Simulation summary

Formula; Symmetry; Case; Theory; Remark; Top optical phonon [cm⁻¹]; observed
trigonal InGaPAs; P3m1, trigonal; -2% uniaxial strain along [0001]; PET-OMat-S (machine-learned potential); without LO-TO splitting; 333; -
ilmenite-type ZnSnO3; R-3; -; PET-MAD-S 1.6 (machine-learned potential); without LO-TO splitting; 632; -
orthorhombic InGa3AlN5; Imm2, orthorhombic; -; SevenNet-0 (machine-learned potential); without LO-TO splitting; 699; -
zinc-blende CdTe; F-43m; -; MS2; without LO-TO splitting; 138; highest zone-centre phonon 141 cm⁻¹ (Raman scattering)
orthorhombic WMoO6; Cmmm, orthorhombic; -; PET-OMat-S (machine-learned potential); without LO-TO splitting; 965; -
trigonal Te; -; -; DFT (PBEsol); without LO-TO splitting; 126; highest zone-centre phonon 142 cm⁻¹ (crystalline tellurium, Raman scattering)
tetragonal Ca5OS4; I4/mmm, tetragonal; -; MACE-MPA-0 (machine-learned potential); without LO-TO splitting; 407; -
Cs4KF5; C2/m; -; DFT (PBEsol); without LO-TO splitting; 238; -
cubic YCd; Pm-3m, cubic; on the lattice of YZn; DFT (PBEsol); without LO-TO splitting; 166; -
monoclinic Sn2GeSiO8; P2/m, monoclinic; -; rigid-ion Morse (force field); without LO-TO splitting; 928; -
rhombohedral Sb2Se2Te; R-3m, rhombohedral; -1% biaxial strain in the (0001) plane; PET-MAD-S 1.6+D3(BJ) (machine-learned potential); without LO-TO splitting; 211; -
tetragonal YSc2InN4; I-4m2, tetragonal; +0.75% biaxial strain in the (001) plane; DFT (PBEsol); without LO-TO splitting; 522; -
rhombohedral Al2PSb; R3m, rhombohedral; +1.6% biaxial strain in the (0001) plane; PET-MAD-S 1.6 (machine-learned potential); without LO-TO splitting; 403; -
monoclinic Cd4TeSeS2; Cm, monoclinic; -; revPBE; without LO-TO splitting; 243; -
trigonal Pb3S2Se; P-3m1, trigonal; -; DFT (PBE); without LO-TO splitting; 220; -
orthorhombic CaCdSSe; Pmm2, orthorhombic; -; PET-OMat-S (machine-learned potential); without LO-TO splitting; 271; -